Calculated properties

At the G0W0@PBE level, NaCl-type CaTe (after r2SCAN+rVV10 structural relaxation) shows a calculated least direct gap of 4.13 eV. At the GGA-PBE level, CsYCdSe₃ (space group Cmcm) shows a lattice constant a of 4.303 Å, a lattice constant b of 16.362 Å and a lattice constant c of 11.199 Å. When it is measured, a = 4.239, b = 15.819, c = 11.064 Å (153 K, diffraction, on the paper's own axes).